First-principles data

According to DFT (PBEsol), AlBN₂ (Cm) has a volume of 8.1 Å³ per atom.

At the PET-OMAD-S (machine-learned potential) level, AlB2-type ZrB2 (P6/mmm) shows a volume of 10.1 Å³ per atom. As measured, ZrB2 (P6/mmm) has a volume of 10.18 Å³/atom (diffraction).

According to PET-OMat-S (machine-learned potential), TiWRuNi (F-43m) has a volume of 14.3 Å³ per atom.

At the DFT (PBEsol) level, SrGa₂ (P6/mmm) shows a volume of 25.0 Å³ per atom.

According to DFT (PBEsol), L12 Ni₃Si has a volume of 10.4 Å³ per atom.

According to DFT-LDA, tetragonal perovskite PbTiO₃ ((001)-plane biaxial strain: -0.8%) has a volume of 12.1 Å³ per atom. When unstrained PbTiO3 (P4mm) is measured, the volume is 12.66 Å³/atom (90 K, diffraction).

According to PET-OMat-S (machine-learned potential), cubic CsCdCl₃ (pressurized to 0.5 GPa) has a volume of 29.8 Å³ per atom. In the lab, CsCdCl3 (Pm-3m) at ambient pressure shows a volume of 28.12 Å³/atom (diffraction).

According to PET-OMAD-S (machine-learned potential), w-BN has a volume of 5.9 Å³ per atom. When BN (F-43m) is measured, the volume is 5.91 Å³/atom (diffraction).

According to PET-OMAD-S (machine-learned potential), ordered HgSe₀.₂₅S₀.₇₅ (P-43m) has a volume of 26.2 Å³ per atom.

According to DFT (PBEsol), CaBe2P2 (P-3m1) has a volume of 15.6 Å³ per atom.

According to DFT (PBEsol), TiAl (I4₁/amd) has a volume of 16.0 Å³ per atom.

At the DFT-LDA level, GeSi3 (P-4m2) shows a volume of 20.5 Å³ per atom.

According to DFT (PBE), hcp Mg (pressurized to 2 GPa) has a volume of 21.8 Å³ per atom. Measurements on Mg (P63/mmc) at ambient pressure find a volume of 23.79 Å³/atom (diffraction).

According to RPBE, CrB-type ScSi (Cmcm) has a volume of 18.5 Å³ per atom.

At the DFT (PBEsol) level, zinc-blende ZnS ((001)-plane biaxial strain: +1.6%) shows a volume of 19.4 Å³ per atom. When unstrained ZnS (F-43m) is measured, the volume is 19.09 Å³/atom (diffraction).

At the PET-OMat-S (machine-learned potential) level, GaB₃P₄ (P-43m) shows a volume of 13.8 Å³ per atom.

At the WC level, villiaumite (NaF) shows a volume of 12.5 Å³ per atom. In experiments on it, the volume is 12.44 Å³/atom (303 K, diffraction).

At the DFT (PBEsol) level, wurtzite AlN ((10-10)-plane biaxial strain: +0.5%) shows a volume of 10.6 Å³ per atom. As measured, unstrained AlN (P63mc) has a volume of 10.43 Å³/atom (diffraction).

According to PET-MAD-S 1.6 (machine-learned potential), 3C-SiC (ε_[110] = +2.4%, uniaxial) has a volume of 10.5 Å³ per atom. In the lab, unstrained SiC (F-43m) shows a volume of 10.35 Å³/atom (diffraction).

According to DFT (PBEsol), Zr₂CN (P4/nmm) ((2+2) SL) has a volume of 12.3 Å³ per atom.

At the DFT (PBEsol) level, SrPbTe2 (P4/mmm) shows a volume of 35.0 Å³ per atom.

According to PET-OMAD-S (machine-learned potential), half-Heusler LiGaSi has a volume of 16.7 Å³ per atom. Experiment gives it a volume of 18.83 Å³/atom (diffraction).

According to MACE-MPA-0 (machine-learned potential), rock-salt NbC (Fm-3m) (at 2.5 GPa) has a volume of 11.3 Å³ per atom. In experiments on NbC (Fm-3m) at ambient pressure, the volume is 11.16 Å³/atom (diffraction).

At the MACE-MPA-0 (machine-learned potential) level, TiAgAl (I4mm) shows a volume of 16.4 Å³ per atom.

According to GFN1-xTB (tight binding), ordered Si₀.₅Ge₀.₅ (Imm2) has a volume of 24.3 Å³ per atom.

According to DFT (PBE), RuMo (R-3m) has a volume of 14.9 Å³ per atom.

At the PBE+D3 level, 2H-SnS2 (P-3m1) (at 1 GPa) shows a volume of 22.5 Å³ per atom.

At the PET-OMAD-S (machine-learned potential) level, Hg2ZnTe3 (I-4m2) shows a volume of 32.3 Å³ per atom.

At the r2SCAN meta-GGA level, NiMo (Pm-3m) shows a volume of 13.1 Å³ per atom.

According to DFT-LDA, BeZnS₂ (P3m1) has a volume of 16.2 Å³ per atom.

At the AM05 level, RbLaO₂ (R-3m) shows a volume of 19.6 Å³ per atom. When RbLaO2 (R-3m) is measured, the volume is 19.82 Å³/atom (diffraction).

At the r2SCAN meta-GGA level, GaAlP2 (P-4m2) (-1% biaxial strain in the (001) plane) shows a volume of 20.2 Å³ per atom.